Simulation summary

Crystal	Space group	Method	Result	measured
AlSb	-	Boltzmann equation in r2SCAN+rVV10	coherence fraction κ_C/(κ_P + κ_C) at room temperature from r2SCAN BTE calculations 0.56 %; ratio of κ_L in the most conductive direction to that in the least conductive at room temperature (Boltzmann transport, r²SCAN) 1.00; lattice thermal conductivity along the least conductive direction at room temperature (dispersion-corrected r2SCAN) 56.3 W/(m·K); ⟨Γ/ω⟩ (phonon BTE, r2SCAN, 300 K) 0.18 %; average κ_L at room temperature (BTE, r2SCAN) 56.30 W/(m·K)	thermal conductivity = 60 W/(m K) (298 K, undoped)
Y2B3C2	Cmmm	r²SCAN	mean atomic volume 12.1 A^3/atom	volume = 12.16 Å³/atom (diffraction)